Computed values

DFT-PBE predicts that MgPbZn2Te4 (space group P-4m2, #115) has a ΔHf of -0.46 eV/atom.
When YAl2 (Fd-3m) is measured, the formation enthalpy is -160 kJ/mol (give or take 0.026, at 298 K, by high-temperature Calvet calorimetry). DFT-PBEsol predicts that YAl2 (space group Fd-3m) has a ΔHf of -0.56 eV/atom.
DFT (LDA) gives Cu2CdSnO4 (space group P312, #149) (remark: doubtful: it includes the strain energy of another functional's geometry) a ΔHf of -1.16 eV/atom.
PW91 predicts that PbMg3Se2Te2 (space group Cm, #8) (remark: doubtful: it includes the strain energy of another functional's geometry) has a ΔHf of -0.87 eV/atom.
vdW-DF-cx gives Mo4S5Se3 (space group Pm, #6) (remark: doubtful: it includes the strain energy of another functional's geometry) a ΔHf of -0.94 eV/atom.
Experiment gives NaBH8O7 (P-1) a formation enthalpy of -2114.2 kJ/mol (298 K). PBE+D3(BJ) gives NaBH8O7 (space group P-1, #2) a ΔHf of -1.28 eV/atom.
DFT-PBEsol gives CsAlSeTe (space group Fmmm, #69) a ΔHf of -1.01 eV/atom.
DFT-PBE predicts that Sm3Ru4Fe4B6 (space group Fmmm) has a ΔHf of -0.38 eV/atom.
PET-OMAD-S (machine-learned potential) gives InGaSSe (space group P3m1, #156) (remark: doubtful: it includes the strain energy of another functional's geometry) a ΔHf of -0.52 eV/atom.
MACE-MPA-0 (machine-learned potential) predicts that La4Mn3CoSi4 (space group Pmm2, #25) has a ΔHf of -0.57 eV/atom.
rev-vdW-DF2 gives Mo2SSe3 (space group P3m1, #156) a ΔHf of -0.75 eV/atom.
DFT-PBEsol predicts that VNbC2 (space group R-3m, #166) has a ΔHf of -0.53 eV/atom.
vdW-DF-cx gives SnSi4Ge5 (space group Imm2, #44) (remark: doubtful: it includes the strain energy of another functional's geometry) a ΔHf of 0.05 eV/atom.
DFT-PBE predicts that Ag3AuCl4 (space group P-43m, #215) has a ΔHf of -0.32 eV/atom.
rVV10 predicts that MoReTe4 (space group P-6m2) has a ΔHf of 0.05 eV/atom.
DFT-r2SCAN predicts that SnSe2O6 (space group P21/c, #14) (remark: doubtful: it includes the strain energy of another functional's geometry) has a ΔHf of -1.12 eV/atom.